Calculated properties

## HfCsSbTe (R3m, rhombohedral)
r²SCAN+rVV10 results
density: 6.76 g/cm³
energy above competing phases: 119 meV/atom
cohesive energy: 4.05 eV/atom
states at Fermi level: 0.03 per eV per atom

## SnCu8 (I4/mmm, tetragonal)
r2SCAN meta-GGA results
energy of formation: 0.04 eV/atom

## Nb4Li2O11 (C2/c, monoclinic)
r2SCAN meta-GGA results
energy of formation: -2.80 eV/atom

## PbTe23S12O84 (P1, triclinic)
r²SCAN+rVV10 results
density: 4.73 g/cm³
energy above competing phases: 20 meV/atom
cohesive energy: 4.04 eV/atom

## Ca2CoSi (R3m)
r2SCAN meta-GGA results
shear modulus: 13 GPa
Young's modulus: 34 GPa

## Al2TiGe (Cmcm, orthorhombic), (131) face
r2SCAN meta-GGA results
work function: 4.09 eV

## TiZn16Si15N32 (P1, triclinic)
r²SCANh results
net moment: 0.00 μB/atom

## Y3O3SeF (R-3m, rhombohedral)
r²SCAN+rVV10 results
volume: 16.0 Å³/atom

## Ga2BiS4 (P4/nnc, tetragonal)
r2SCAN meta-GGA results
net moment: 0.00 μB/atom

## AlSO4F (P-1, triclinic)
r2SCAN meta-GGA results
volume: 10.8 Å³/atom

## MoN (molybdenum mononitride) (P6_3/mmc, hexagonal)
r2SCAN meta-GGA results
shear modulus: 225 GPa
Young's modulus: 562 GPa
expt.: MoN (P63mc): shear modulus = 190 GPa (ultrasonic sound velocities)

## In15VP16 (I-43m, cubic)
HSE06 hybrid DFT results
calculated band gap: 1.75 eV

## KC3ON4H (C2/c, monoclinic)
PBE0 results
net moment: 0.00 μB/atom

## MoTa14HfAg16O48 (R3, rhombohedral)
r²SCANh results
calculated band gap: 2.67 eV

## Hf3GeSi5 (F222, orthorhombic)
r2SCAN meta-GGA results
bulk modulus: 138 GPa

## Zr7La8SrN16 (P-1, triclinic), (2-31) face
r2SCAN meta-GGA results
surface energy: 0.87 J/m2

## VTi3C4 (Pm-3m, cubic)
r2SCAN meta-GGA results
volume: 9.8 Å³/atom

## GeSiO4 (C2/c), (130) surface
r2SCAN meta-GGA results
ionization energy: 7.96 eV

## Ag24PdS7Br8 (P-1)
r²SCANh results
volume: 22.7 Å³/atom

## RbPb4As3O12 (P6_3, hexagonal)
HSE06 hybrid DFT results
calculated least direct gap: 4.79 eV
calculated band gap with spin-orbit coupling: 4.52 eV

## AuReTaTi (P4/nmm, tetragonal), (001) face, sites: 2
RPA, on RPBE's structures results
adsorption energy of CO in the RPA: -0.30 eV

## pyrochlore gadolinium ruthenate
r2SCAN meta-GGA results
remark: the magnetic order is undecided
largest atomic moment: 6.83 μB
magnetisation: 0.00 T

## ScSiTeSe2 (P-1, triclinic)
an optimally tuned hybrid with spin-orbit coupling results
calculated band gap: 1.84 eV

## Nb6Y3C8 (P-31m, trigonal)
r2SCAN meta-GGA results
volume: 13.3 Å³/atom